First-principles data

r2SCAN meta-GGA gives HoFe2Ge2 (space group I4/mmm, #139) a volume per atom of 16.5 Å3/atom.
r2SCAN meta-GGA predicts that the (010) face of Sc4Sb3S (space group Cmmm, #65) has a surface formation energy of 0.56 J/m2.
HSE06 hybrid DFT predicts that CuGeAsS (space group Pca21) (carriers: electrons) has a HSE06 minimum same-k energy spacing from the lowest conduction band to the next near the conduction band minimum (up to 5 eV) of 0.04 eV.
r2SCAN+U gives Sr3MnTi2O9 (space group P-3m1) a bulk modulus of 188 GPa.
r2SCAN+rVV10 gives In4Sb2S9 (space group P-3c1, #165) an E_form of -0.55 eV atom⁻¹.
HSEsol predicts that ordered Mg0.5Cd0.5GeP2 (space group I-4, #82) has a volume per atom of 21.7 Å3/atom.
r2SCAN meta-GGA predicts that LiZnPS4 (space group I-4, #82) has a volume per atom of 21.4 Å3/atom. When it is measured, the volume is 20.96 Å³/atom (diffraction).
r2SCAN meta-GGA gives the (013) surface of CoPd2 (space group Immm) a surface formation energy of 1.49 J/m2.
r2SCAN+rVV10 gives the (011) face of Na3SbO4 (space group P2/c, #13) a surface formation energy of 0.86 J/m2.
r2SCAN meta-GGA gives RbNa2TaO4 (space group I-42m, #121) a bulk modulus of 43 GPa.
QSGW gives Ga2SnTe (space group I-42d, #122) a minimum vertical gap Eg,dir in qsGW of 0.82 eV.
r2SCAN meta-GGA predicts that Ti2NbBi (space group P42/mmc, #131) has a shear modulus of elasticity of 32 GPa and a modulus of elasticity of 89 GPa.
r2SCAN+rVV10 predicts that SrLa2Te3 (space group C2/m, #12) has a crystallographic density Dx of 5.98 g/cm³, an energy relative to competing phases of 35 meV per atom, a cohesive energy of the solid of 4.84 eV atom⁻¹ and a D(EF) of 0.51 per eV per atom.
r2SCAN meta-GGA predicts that BaPtO3 (space group Pm-3m) has a volume per atom of 13.5 Å3/atom.
r2SCAN meta-GGA gives the (211) face of cubic perovskite KNbO3 a surface formation energy of 0.84 J/m2.
a calculation of effective masses (r2SCAN on HSE06's structure, without spin-orbit coupling) predicts that ordered CdTe0.875S0.125 (space group F-43m, #216) has an abs(Ec↑ − Ec↓) of 0.00 eV, a vertical energy gap from the conduction band edge to the next band up of 1.18 eV, a minimum splitting between the top two valence bands near the VBM of 0.00 eV, a hole effective mass in the lightest direction of 0.64 m_e, a maximum eigenvalue of the hole effective-mass tensor of 0.64 m_e and an abs(Ev↑ − Ev↓) of 0.00 eV.